Simulation summary

According to MACE-MPA-0 (machine-learned potential), monoclinic ordered Zr$_{0.5}$Ti$_{0.5}$VN$_{2}$ in P2/m, monoclinic (remark: without LO-TO splitting) has a highest phonon wavenumber at q = 0 (without LO–TO splitting) of 557 cm-1.
At the rev-vdW-DF2 level, GaAs in P63/mmc (remark: without LO-TO splitting) shows a highest phonon wavenumber at q = 0 (without LO–TO splitting) of 308 cm-1. Measurements on GaAs (F-43m) find a highest zone-centre phonon of 269.1 cm⁻¹ (polycrystal, 295 K, micro-Raman).
According to DFT (PBEsol), CsCl-type ruthenium monosilicide in Pm-3m, cubic (remark: without LO-TO splitting) has a highest phonon wavenumber at q = 0 (without LO–TO splitting) of 236 cm-1.
At the DFT (PBE) level, trigonal Ti$_{3}$SrBa$_{2}$O$_{9}$ in P3m1, trigonal (remark: without LO-TO splitting) shows a highest phonon wavenumber at q = 0 (without LO–TO splitting) of 757 cm-1.
According to DFT (r2SCAN), WC-type molybdenum phosphide (ε_[11-20] = -3%, uniaxial) (remark: without LO-TO splitting) has a highest phonon wavenumber at q = 0 (without LO–TO splitting) of 417 cm-1. In the lab, unstrained MoP (P-6m2) shows a highest zone-centre phonon of 409 cm⁻¹ (single crystal, Raman at room temperature).
At the Stillinger-Weber (force field) level, a free-standing 2D crystal of ordered WSe$_{0.5}$Te$_{1.5}$ (remark: without LO-TO splitting) shows a highest phonon wavenumber at q = 0 (without LO–TO splitting) of 322 cm-1.
According to PET-MAD-S 1.6 (machine-learned potential), Ta4V3C7 in R-3m (remark: without LO-TO splitting) has a highest phonon wavenumber at q = 0 (without LO–TO splitting) of 664 cm-1.
According to SevenNet-0 (machine-learned potential), TiNiAl2 in I4/mmm (remark: without LO-TO splitting) has a highest phonon wavenumber at q = 0 (without LO–TO splitting) of 258 cm-1.
According to PET-OMat-S (machine-learned potential), orthorhombic WTiSi$_{4}$ in F222, orthorhombic (remark: without LO-TO splitting) has a highest phonon wavenumber at q = 0 (without LO–TO splitting) of 445 cm-1.
At the DFT (LDA) level, tetragonal ordered ZnS$_{0.5}$Se$_{0.5}$ in P-4m2, tetragonal (remark: without LO-TO splitting) shows a highest phonon wavenumber at q = 0 (without LO–TO splitting) of 301 cm-1.
At the MACE-MPA-0 (machine-learned potential) level, SrCaO2 in R-3m (remark: without LO-TO splitting) shows a highest phonon wavenumber at q = 0 (without LO–TO splitting) of 429 cm-1.
According to GFN1-xTB (tight binding), zinc-blende Si$_{0.5}$Ge$_{0.5}$ (remark: without LO-TO splitting) has a highest phonon wavenumber at q = 0 (without LO–TO splitting) of 332 cm-1. Experimentally, Si0.5Ge0.5 (diamond-type random alloy, Fd-3m) has a highest zone-centre phonon of 490 cm⁻¹ (film, 300 K, Raman scattering).